First-principles data

At the DFT-r2SCAN level, S1 Se5 Sr2 (P1, #1) shows a volume of 28.6 Å³/atom. At the DFT-HSE06 level, Ta5Ru (C2/m) shows a volume of 17.1 Å³/atom. According to DFT (LDA), Ge1 Si1 (C2/c, #15) has a volume of 20.9 Å³/atom. According to DFT-r2SCAN, wurtzite boron arsenide (under biaxial strain of -0.5% in the (10$\bar{1}$0) plane) has a volume of 13.6 Å³/atom. Experiment gives unstrained BAs (F-43m) a volume of 13.63 Å³/atom (diffraction). At the AM05 level, Ba2 Ca1 Sn1 Te4 (P2/m, #10) shows a volume of 37.0 Å³/atom. At the DFT-PBEsol level, HfCl4 (I41/amd) shows a volume of 21.8 Å³/atom. When HfCl4 (P2/c) is measured, the volume is 27.35 Å³/atom (diffraction). According to PET-OMat-S (machine-learned potential), Ca1 O4 Rb2 Th1 (P2/m, #10) has a volume of 18.9 Å³/atom. At the DFT (LDA) level, Bi1 Cd1 Ga1 Te1 (R3m, #160) shows a volume of 32.0 Å³/atom. According to DFT-HSE06, AgSn (P21/m) has a volume of 22.1 Å³/atom. According to SOGGA, Al2 As2 In1 N1 (Imm2, #44) has a volume of 19.5 Å³/atom. At the DFT (LDA) level, Ge1 Pd1 Ti1 (P$\bar{6}$2m, #189) (under biaxial strain of +2.4% in the (0001) plane) shows a volume of 15.1 Å³/atom. In experiments on unstrained Ge1 Pd1 Ti1 (P-62m), the volume is 15.52 Å³/atom (293 K, diffraction). At the r2SCAN+rVV10 level, Ga1 Ru1 Sr2 (R3m, #160) (under biaxial strain of +1.5% in the (0001) plane) shows a volume of 33.1 Å³/atom. According to DFT-PBEsol, Al1 As1 Ga2 P2 (I$\bar{4}$m2, #119) (under 1 GPa pressure) has a volume of 20.8 Å³/atom. At the DFT-PBEsol level, Cd1 Ge1 O4 Zn1 (Imma, #74) shows a volume of 11.6 Å³/atom. At the MACE-MPA-0 (machine-learned potential) level, Al3 Cu2 Rh1 (Cmmm, #65) shows a volume of 13.2 Å³/atom. According to DFT (LDA), In1 N1 Zr2 (R$\bar{3}$m, #166) has a volume of 16.5 Å³/atom. At the r2SCAN+SOC level, C1 Hf1 N1 Nb1 (I$\bar{4}$m2, #119) shows a volume of 11.5 Å³/atom. At the PET-MAD-S 1.6 (machine-learned potential) level, vacancy-ordered double perovskite Rb2SnBr6 (Fm-3m) shows a volume of 34.3 Å³/atom. At the PET-MAD-S 1.6 (machine-learned potential) level, As3 Sc4 Se1 (Cmmm, #65) shows a volume of 20.5 Å³/atom. According to DFT (LDA), In5NP2As2 (R3m) has a volume of 23.9 Å³/atom. According to DFT-HSE06, O1 Se1 Zn2 (I$\bar{4}$2d, #122) has a volume of 16.6 Å³/atom. According to r2SCAN+D3(BJ), Ge1 S3 Sb1 (R$\bar{3}$, #148) has a volume of 23.7 Å³/atom. According to HISS+SOC, Ag1 Cd1 In1 S3 (Cm, #8) has a volume of 24.7 Å³/atom. According to PET-OMat-S (machine-learned potential), rocksalt titanium monocarbide (uniaxial strain ∥ [110]: +1%) has a volume of 10.3 Å³/atom. As measured, unstrained TiC (Fm-3m) has a volume of 10.13 Å³/atom (diffraction). According to DFT-HSE06, Ga1 La4 Mg3 (R$\bar{3}$m, #166) (uniaxial strain ∥ [1$\bar{1}$00]: +3%) has a volume of 30.6 Å³/atom. According to PET-OMat-S (machine-learned potential), Ge3 Si1 V1 W1 (Amm2, #38) has a volume of 14.7 Å³/atom. According to r2SCAN+D3(BJ)+SOC, C2 Nb2 Zr1 (R$\bar{3}$m, #166) has a volume of 13.5 Å³/atom. At the DFT-HSE06 level, TaSi4C3Ge2 (Cm) shows a volume of 14.1 Å³/atom. According to vdW-DF-C09, Cd2 Mg1 S3 (I$\bar{4}$m2, #119) (uniaxial strain ∥ [001]: +0.5%) has a volume of 24.0 Å³/atom. At the DFT-HSE06 level, As3 Ga4 In1 P2 (R3m, #160) (under biaxial strain of -2.4% in the (0001) plane) shows a volume of 22.1 Å³/atom. At the DFT-r2SCAN level, cesium alanate (F$\bar{4}$3m, #216) shows a volume of 21.3 Å³/atom. According to DFT-PBEsol, Cu1 In1 (P6/mmm, #191) has a volume of 18.0 Å³/atom.